Calculated properties

* hexagonal Hf3Zr3CoBi2 (P-62m), +1% biaxial strain in the (0001) plane: r²SCAN calculated band gap Eg 0.00 eV
* monoclinic Ge5Se3Te2 (C2/m), at 1.5 GPa: B1WC calculated band gap Eg 0.53 eV
* monoclinic Ga4Se3S (Cm), +2.25% shear strain between [010] and [100]: rev-vdW-DF2 calculated band gap Eg 0.84 eV
* trigonal In2GaSe2S (P3m1), +2.4% shear strain between [1-100] and [0001]: HSE06+D3(BJ) calculated band gap Eg 1.37 eV
* tetragonal HfTe (P4/nmm), +3.6% biaxial strain in the (001) plane: GW (G0W0@PBEsol) calculated band gap Eg 0.00 eV
* orthorhombic CaAu5Si2 (Immm), -0.5% uniaxial strain along [010]: HSE calculated band gap Eg 0.00 eV
* trigonal Ca3ZnTaNbO9 (P3m1): HSE calculated band gap Eg 4.79 eV
* tetragonal Mn4Pd3Ni (I4/mmm), on the lattice of Mn4Co3Ni: HSE calculated band gap Eg 0.00 eV
* rhombohedral Fe2ZnSn4 (R-3m): HSE (remark: not the ground state) calculated band gap Eg 0.00 eV
* cubic K2SnCl6 (Fm-3m): HSE06@PBE calculated band gap Eg 3.78 eV
* monoclinic Ba2BiTaO6, +1.5% uniaxial strain along [001]: CAM-B3LYP calculated band gap Eg 6.34 eV [observed: Ba2BiTaO6 (R-3): band gap 3.2 eV (film, 40 nm, optical absorption)]
* cubic Sc2RuCu (Fm-3m): WC calculated band gap Eg 0.00 eV